Compound & Space group & System & Method & Remark & Result & expt. \\
\hline
monoclinic In4S3Se3 & Pm & sheet, 2 layers & PBEsol+D3 & doubtful: the gap is so narrow that the bands may be crossed or inverted & calculated smallest valence-to-conduction band gap at the same k-point 0.108 eV & - \\
trigonal YTlGeBr6 & P312 & (11-20) surface plane, 7.2 Å film & r²SCAN & - & calculated smallest valence-to-conduction band gap at the same k-point 3.828 eV & - \\
trigonal platinum tin molybdenum sulfide PtSnMoS6 & P312 & sheet, 2 layers & HSE12s & - & calculated smallest valence-to-conduction band gap at the same k-point 0.402 eV & - \\
monoclinic In2PSb & Cm & (010) surface plane, 6.6 Å film & HSE & - & calculated smallest valence-to-conduction band gap at the same k-point 1.228 eV & - \\
cesium rubidium iodide Cs3Rb2I5 & - & (100) film, about 8 Å thick ({211} on the underlying cubic axes), with K for the outermost Cs & GGA-PBEsol & - & calculated smallest valence-to-conduction band gap at the same k-point 2.849 eV & - \\
monoclinic In2Ga3N3As2 & Cm & (010) surface plane, 3.6 Å film & r²SCAN+D3(BJ)-ATM & - & calculated smallest valence-to-conduction band gap at the same k-point 2.083 eV & - \\
monoclinic CdGePAs & Cc & (010) surface plane, 4.1 Å film & HSEsol & - & calculated smallest valence-to-conduction band gap at the same k-point 1.668 eV & - \\
mercury zinc sulfide Hg3ZnS4 & - & (010) film, about 8 Å thick (on the ordered crystal's own axes) & HSEsol & - & calculated smallest valence-to-conduction band gap at the same k-point 1.878 eV & - \\
Ba5P4 & Cmce & - & DFT-LDA & - & calculated smallest valence-to-conduction band gap at the same k-point 0.980 eV & - \\
cubic barium hexafluorostannate & Fm-3m & - & HSE & - & calculated smallest valence-to-conduction band gap at the same k-point 8.136 eV & - \\
monoclinic BiSO3F & P2_1/m & (010) surface plane, 7.1 Å film & GGA-PBEsol & - & calculated smallest valence-to-conduction band gap at the same k-point 3.045 eV & - \\
AsNbO4 & P-1 & sheet, 1 layer & r²SCAN+D3(BJ) & - & calculated smallest valence-to-conduction band gap at the same k-point 3.567 eV & - \\
orthorhombic barium tin sulfide BaSnS3 & Pnma & - & N12 & - & calculated smallest valence-to-conduction band gap at the same k-point 1.225 eV & - \\
CaMgS2 & Cmcm & (001) surface, 10.9 Å film & HSE & - & calculated smallest valence-to-conduction band gap at the same k-point 4.270 eV & - \\
rhombohedral gallium(II) telluride & R-3m & sheet, 1 layer & HISS & - & calculated smallest valence-to-conduction band gap at the same k-point 2.804 eV & GaTe (P63/mmc): smallest direct gap 1.45 eV (film, optical transmission) \\
trigonal strontium calcium copper phosphide SrCaCu2P2 & P-3m1 & (11-20) surface plane, 6.0 Å film & HSE & - & calculated smallest valence-to-conduction band gap at the same k-point 1.122 eV & - \\
cadmium(II) oxide & - & (10-10) film, about 13 Å thick, with S for the outermost O & HSEsol & - & calculated smallest valence-to-conduction band gap at the same k-point 0.156 eV & - \\
orthorhombic rubidium lithium oxide RbLiO & Pnma & (110) surface plane, 9.2 Å film & GGA-PBEsol & - & calculated smallest valence-to-conduction band gap at the same k-point 1.129 eV & - \\
tetragonal MgCu2GeSe4 & I-42m & - & DFT-LDA & doubtful: the gap is so narrow that the bands may be crossed or inverted & calculated smallest valence-to-conduction band gap at the same k-point 0.087 eV & - \\
trigonal RbNaTeBr6 & P312 & (11-20) surface plane, 11.0 Å film & rMS-RPBEl & - & calculated smallest valence-to-conduction band gap at the same k-point 0.942 eV & - \\
orthorhombic barium sulfate & Pnma & (001) surface plane, 3.6 Å film & OFR2 & - & calculated smallest valence-to-conduction band gap at the same k-point 4.541 eV & - \\
hafnium tin oxide HfSnO4 & - & (001) film, about 10 Å thick (on the ordered crystal's own axes) & GAM & - & calculated smallest valence-to-conduction band gap at the same k-point 2.353 eV & - \\
BeTl2GeTe4 & I-42m & - & HSE & - & calculated smallest valence-to-conduction band gap at the same k-point 0.927 eV; directionally averaged hole effective mass (harmonic mean) 0.502 m_e & - \\
Cd2HgTe3 & Cc & - & HSE & - & calculated smallest valence-to-conduction band gap at the same k-point 0.948 eV & - \\
rhombohedral HgZn4S2Te3 & R3m & (11-20) surface plane, 4.1 Å film & HSE & - & calculated smallest valence-to-conduction band gap at the same k-point 3.114 eV & - \\
monoclinic YClBr2 & C2/m & sheet, 1 layer & DFT-LDA & - & calculated smallest valence-to-conduction band gap at the same k-point 4.076 eV & - \\
tetragonal gallium aluminum nitride GaAl4N5 & I4/m & (110) surface plane, 18.3 Å film & r²SCAN+D4 & - & calculated smallest valence-to-conduction band gap at the same k-point 2.965 eV & - \\
rhombohedral sodium actinium telluride NaAcTe2 & R-3m & (11-20) surface plane, 7.1 Å film & N12-SX & - & calculated smallest valence-to-conduction band gap at the same k-point 1.845 eV & - \\
AgNO3 & P21212 & - & HSEsol & - & calculated smallest valence-to-conduction band gap at the same k-point 4.131 eV & - \\
trigonal In4N3As & P3m1 & (11-20) surface plane, 7.3 Å film & r²SCAN & - & calculated smallest valence-to-conduction band gap at the same k-point 0.390 eV & - \\
In2PbF4 & I4/mmm & sheet, 2 layers & DFT-LDA & - & calculated smallest valence-to-conduction band gap at the same k-point 1.674 eV & - \\
orthorhombic GaB2P3 & Imm2 & - & HISS & - & calculated smallest valence-to-conduction band gap at the same k-point 1.847 eV & - \\